First-principles data

Compound  Space group  Case  lab value  Functional  Remark  Result
A15 Ti3Ir  -  +0.75% strain applied along the [110] axis  unstrained Ti3Ir (Pm-3n): band gap 0 eV (a metal, no gap)  HSE06 hybrid DFT  -  calculated VBM–CBM gap 0.00 eV
Ni1 Pt2 Si3 Ti3  Imm2, #44  -  -  PET-OMat-S (machine-learned potential)  -  bulk modulus B_0 159 GPa
SiGe  P3m1  -  Si0.5Ge0.5 (alloy, amorphous): optical gap 1.43 eV (film, hydrogenated a-Si,Ge:H, about 50 at.% Ge, magnetron sputtered, Tauc plot)  GW (G₀W₀@HSE06)  -  calculated VBM–CBM gap 1.30 eV
AlB2-type CrB2  P6/mmm, #191  (0001)-plane biaxial strain: +1.5%  unstrained CrB2 (hexagonal C32 (AlB2-type), P6/mmm): ordered moment 0.5 μB (single crystal, for Cr, neutron scattering)  DFT-LDA  -  density of states within about 0.2 eV of the Fermi energy 0.822 states/eV per atom; average Fermi velocity 2.892 10⁵ m/s; highest spin magnetic moment among all atomic sites 0.000 μB; strain energy per atom 5.813 meV atom⁻¹; mean in-plane stress (negative in compression) 9.124 GPa
Cu1 In1 Se1  R-3m, #166  -  -  N12  doubtful: the k-mesh, or the interpolation on it, may be too coarse  density of states within about 0.4 eV of the Fermi energy 0.351 states/eV per atom
B2 TiPd  Pm-3m, #221  under 5 GPa pressure  -  SCAN  -  density of states within about 0.2 eV of the Fermi energy 1.329 states/eV per atom; average Fermi velocity 3.914 10⁵ m/s
C1 Ir1 Mg1 Ni1 Ru1  Pmmm, #47  -  -  HSE06 hybrid DFT  -  density of states within about 0.2 eV of the Fermi energy 0.613 states/eV per atom
Bi1 Ca1 Cu1  P4/nmm, #129  -  -  r2SCAN meta-GGA  -  density of states within about 0.2 eV of the Fermi energy 0.104 states/eV per atom
Mg1 O10 P2 V2  C2/m, #12  +2% strain applied along the [010] axis  -  LDA+U  -  highest spin magnetic moment among all atomic sites 1.027 μB
Bi1 Cs4 Cu2 P1  Amm2, #38  -  -  r2SCAN meta-GGA  -  atomic volume 37.6 Å^3/atom
K2 O2 Pd1  Immm, #71  -  -  HSE06 hybrid DFT  -  calculated minimum vertical band gap 3.491 eV
Cr2Pd3Pt5  Pm  spins ferromagnetic  -  HSE12s  doubtful: the cell isn't fully relaxed  total magnetic moment per atom 0.63 μ_B/atom
C14H14NiO16  P-1, #2  -  -  r2SCAN meta-GGA  doubtful: it includes the strain energy of another functional's geometry  E_f -0.79 eV atom⁻¹
Li4 O4 Ru1  I4/m, #87  -  -  DFT-LDA  -  E_f -1.85 eV atom⁻¹
Bi5 La6 Sb1  C2/m, #12  +1.5% strain applied along the [100] axis  -  r2SCAN meta-GGA  -  lattice parameter along the a axis 8.254 angstrom; unit-cell edge length b 14.04 angstrom; cell length c 8.091 angstrom; volumetric mass density 7.514 g cm⁻³; average nearest-neighbor distance 3.312 angstrom; smallest first-neighbour distance of antimony 3.299 angstrom
PbSrPBr  R3m  +0.5% uniaxial strain along [1-100]  -  r2SCAN+rVV10  -  lattice parameter along the a axis 4.263 angstrom; cell length c 23.64 angstrom; volumetric mass density 5.449 g cm⁻³; average nearest-neighbor distance 2.948 angstrom; smallest first-neighbour distance of phosphorus 2.841 angstrom; maximum distance from P to its first-shell neighbors 3.032 angstrom
Ag2 In1 Sb1 Se4  Cmme, #67  -  -  DFT (PBEsol)  -  atomic volume 22.3 Å^3/atom
Hg2SeTe  I212121  -  -  DFT (PBEsol)  -  atomic volume 31.7 Å^3/atom
Bi1 In2 Te1  R-3m, #166  -  -  MACE-MPA-0 (machine-learned potential)  without LO-TO splitting  highest-frequency Γ mode without LO–TO splitting 100 cm⁻¹
rutile SnO2  -  +1.5% shear, axes [110] and [001]  unstrained SnO2 (tetragonal, P42/mnm): band gap 3.54 eV (300 K)  rev-vdW-DF2  -  calculated VBM–CBM gap 1.11 eV
A15 V3Au  Pm-3n, #223  -  V3Au (Pm-3m): volume 15.57 Å³/atom (diffraction)  DFT (PBEsol)  -  atomic volume 13.9 Å^3/atom
γ-glycine (C2H5NO2)  -  -  optical gap 4.86 eV (UV-vis transmission)  DD-r2SCANH  -  calculated VBM–CBM gap 9.55 eV
Sr2NbIrO6  Fm-3m  -  -  DFT (PBEsol)  -  G_VRH 76.57 GPa; E_VRH 203.4 GPa; elastic constant C11 384.9 GPa; elastic constant C12 103.7 GPa; elastic constant C44 49.72 GPa
CIN  Pmmn  -  -  GW (G₀W₀@r2SCAN)  -  calculated minimum vertical band gap 7.405 eV